We ran PET-MAD-S 1.6 (machine-learned potential) on ZrTiGe in P-62m and found that its volume is 18.7 Å³/atom.
We ran CHGNet 0.3.0 (machine-learned potential) on ZrCr2Ge2 in I4/mmm (at 7.5 GPa) (remark: doubtful: it relaxed to a cell whose proportions differ from the given one's by over 8%) and found that its volume is 14.6 Å³/atom.
We ran r2SCAN+D3(BJ) on C12H10Cl2ZnN2O4 in P-1 (+3% uniaxial strain parallel to [100]) and found that its calculated band gap is 2.79 eV.
When BaLuTe2H in P4/mmm is calculated with r2SCAN meta-GGA, the elastic constant C13 is 11.07 GPa, the elastic constant C33 is 82.65 GPa, the elastic constant C44 is 17.52 GPa, the Poisson's ratio (Hill average) is 0.243, the longitudinal speed of sound in a polycrystal is 3.562 km/s and the transverse speed of sound in a polycrystal is 2.076 km/s.
We ran r2SCAN meta-GGA on cubic perovskite BaRuO3 in Pm-3m (at 12 GPa) and found that its magnetic moment is 0.42 μB/atom. In experiments on BaRuO3 (3C cubic perovskite, Pm-3m) at ambient pressure, the saturation moment per atom is 0.16 μB.
We ran LAK on Be2Ag4SiGeSe8 in Amm2 (remark: doubtful: it includes the strain energy of another functional's geometry) and found that its formation energy is -0.38 eV/atom.
We ran DFT (PBEsol) on La6GdSe8 in Fm-3m and found that its magnetic moment is 0.45 μB/atom.
We ran DFT-LDA on CdMnS2 (cadmium manganese sulfide) in Cm ((100)-plane biaxial strain: -1%) (remark: doubtful) and found that its hole mass (harmonic mean over directions) is 0.890 m_e.
We ran mBJ on stannite Cu2CdSiTe4 in I-42m (remark: doubtful) and found that its electron effective mass is 0.27 m_e.
We ran DFT (PBEsol) on TiZnAl in P63/mmc (-1% uniaxial strain along [1-100]) and found that its volume is 15.0 Å³/atom.
We ran PET-OMat-S (machine-learned potential) on MgCd2SSe2 in Cmc2_1 and found that its formation energy is -0.86 eV/atom.
When MnFe2MgN (manganese iron magnesium nitride) in P4/mmm ((001)-plane biaxial strain: -1%) is calculated with DFT (PBEsol) (remark: doubtful), the magnetocrystalline anisotropy (positive for an easy axis) is -0.027 meV/atom and the magnetocrystalline anisotropy per volume (positive for an easy axis) is -0.411 MJ/m³.
When In2SnGeGa2S6 in Amm2 is calculated with PET-OMat-S (machine-learned potential) (remark: without LO-TO splitting), the highest zone-center phonon is 220 cm-1.
We ran HSE06 hybrid DFT on SbAs3Te6 in P21/m and found that its calculated band gap is 0.71 eV.
When Ti3Ni4 in I4/mmm (on the lattice of Ti3Pd4) is calculated with r2SCAN meta-GGA, the mean distance to the nearest neighbour is 2.576 Å and the mean distance from the Ni site to its 14 nearest neighbours is 2.872 Å.
We ran SevenNet-l3i5 (machine-learned potential) on Co3N in P6322 (-1.5% biaxial strain in the (11-20) plane) and found that its energy relative to the unstrained cell is 2.253 meV/atom and its mean in-plane stress, positive in tension is -2.405 GPa.
When Sn3TiSSe7 in Cm is calculated with rev-vdW-DF2, the formation energy is -0.51 eV/atom.
We ran PET-OMAD-S (machine-learned potential) on the Ca-Pd-Sn compound CaPdSn2 in Pnma and found that its bulk modulus is 66 GPa.
When Sr2Rh4CuSb3 in P-4m2 is calculated with vdW-DF-C09 (remark: doubtful: it includes the strain energy of another functional's geometry), the formation energy is -0.54 eV/atom.
When the Sc-Co-Pt compound Sc3CoPt2 in P4/mmm (at 8 GPa) is calculated with r2SCAN-L (remark: doubtful), the magnetic moment is 0.14 μB/atom.
We ran r2SCAN meta-GGA on MgPb3S2SeTe in I4mm and found that its lattice constant a is 6.005 Å, its lattice constant c is 25.08 Å, its density is 6.731 g/cm³, its mean distance to the nearest neighbour is 2.772 Å, its shortest distance from Mg to its first shell of neighbours is 2.464 Å and its longest distance from Mg to its first shell of neighbours is 2.580 Å.
We ran DFT (PBEsol) on Nb4CrMoB4 (niobium chromium molybdenum boride) in P4/m and found that its bulk modulus is 278 GPa.
We ran r2SCAN meta-GGA on the Pt-Al compound Pt3Al in Pm-3m ((111)-plane biaxial strain: +2%) and found that its density of states within about 0.2 eV of the Fermi level is 0.661 states/eV per atom, its mean Fermi velocity is 3.999 10⁵ m/s and its mean in-plane stress, positive in tension is 7.486 GPa.
When In3AlSb4 in P2/m (+2.4% shear strain between [100] and [010]) is calculated with HSE06 hybrid DFT, the density of states within about 0.2 eV of the Fermi level is 0.491 states/eV per atom.